SnGa2MgO6 in P-3m1, trigonal by DFT (LDA) -> calculated E_g 0.6 eV
K2HfF4Cl2 in C2/m by PET-MAD-S 1.6 (machine-learned potential) -> VRH shear modulus G 8.77 GPa, isotropic Young's modulus in the Voigt–Reuss–Hill (VRH) scheme 23.15 GPa, Poisson's ratio ν_H in the Hill approximation 0.321, longitudinal wave velocity of the polycrystalline aggregate 3.010 km/s, speed of sound (shear waves, polycrystal) 1.546 km/s, Debye temperature from elastic wave velocities 189.0 K
CsRbSn2O3 in R-3m, -0.8% biaxial strain in the (10-10) plane by DFT-PBEsol -> calculated E_g^dir 0.930 eV
NaTlSe2 in P-6m2 by PET-OMAD-S (machine-learned potential) (remark: without LO-TO splitting) -> maximum zone-center phonon frequency (no LO-TO splitting) 192 cm⁻¹
IrNiRu2Sr2As4 in C222, orthorhombic, (010) in-plane biaxial strain of -2.4% by PET-OMat-S (machine-learned potential) -> volume 20 A^3/atom
CdPbAs2 in I-42d, on the lattice of CdSnAs2 by DFT-PBEsol -> calculated E_g 0.0 eV
AgCdScY in P4mm, tetragonal by WC -> density of states within about 0.2 eV of the Fermi energy 0.993 states/eV per atom, mean Fermi speed 2.900 10⁵ m/s
CuInPbTe3Se in P1 by DFT-PBEsol -> calculated E_g 0.0 eV
YLaO3 in P3m1, trigonal, (0001) in-plane biaxial strain of -0.75% by PET-OMat-S (machine-learned potential) -> lattice thermal conductivity at 300 K, averaged over x, y and z 3.703 W m⁻¹ K⁻¹, in-plane (⊥ c) lattice thermal conductivity at 300 K 3.651 W m⁻¹ K⁻¹, lattice thermal conductivity in the c direction at 300 K 3.808 W m⁻¹ K⁻¹, orientation-averaged phonon thermal conductivity at 300 K for isotopically pure material 3.704 W m⁻¹ K⁻¹
ordered MgSe0.5Te0.5 in P4/mmm, tetragonal by DFT (r2SCAN) -> volume 23 A^3/atom
ilmenite NiTiO3 in R-3 by rVV10+U+SOC (remark: not the ground state) -> magnetic moment per atom 0.4 μB/atom [measured: saturation moment per atom = 0.446 μB (in a saturating field, 1.5 K, pulsed-field magnetisation)]
InIrTiMg in F-43m, cubic by hybrid DFT (HSE06) -> calculated E_g^dir 1.653 eV
TiGeO4 in I-4m2, tetragonal, (001) in-plane biaxial strain of +1.2% by rev-vdW-DF2 (remark: doubtful) -> hole effective mass m_h* harmonically averaged over directions 1.876 m_0
ordered W0.25Mo0.75Ru in P-6m2, hexagonal by hybrid DFT (HSE06) (remark: without LO-TO splitting) -> maximum zone-center phonon frequency (no LO-TO splitting) 233 cm⁻¹
AgCaSrSb in F-43m, cubic by hybrid DFT (HSE06) -> volume 29 A^3/atom
MnK2H5 in P4/mmm, tetragonal by hybrid DFT (HSE06) (remark: not the ground state; doubtful: it includes the strain energy of another functional's geometry) -> ΔH_f -0.1 eV per atom
Ga5AlN3P3 in Cm, monoclinic by DFT (r2SCAN) -> density of states within about 0.4 eV of the Fermi energy 0.064 states/eV per atom
PdCs2O2 in Cmc21, orthorhombic by r²SCAN+D3(BJ)-ATM -> average electron effective mass 1.25 m_0
CoLaBN in P4/nmm, tetragonal by DFT (LDA) -> volume 12 A^3/atom
GaAlS2Se in Cm, -0.5% biaxial strain in the (100) plane by PET-OMAD-S (machine-learned potential) (remark: without LO-TO splitting) -> maximum zone-center phonon frequency (no LO-TO splitting) 484 cm⁻¹
ordered MgS0.6Te0.4 in I-4m2, tetragonal by DFT (LDA) -> volume 26 A^3/atom
GaCdPt2 in P4/mmm, tetragonal by DFT-PBEsol -> room-temperature resistivity 6 μΩ cm
Al2GaInN4 in C2/m, monoclinic by DFT (r2SCAN) -> lowest Γ-point phonon frequency excluding acoustic modes (imaginary reported as negative) 144.0 cm⁻¹
Cd4ZnS4Se in R3m, +2.4% biaxial strain in the (0001) plane by DFT-PBEsol (remark: doubtful) -> relative permittivity ε_r (electronic contribution, averaged over directions) 6.742, mean long-wavelength refractive index 2.597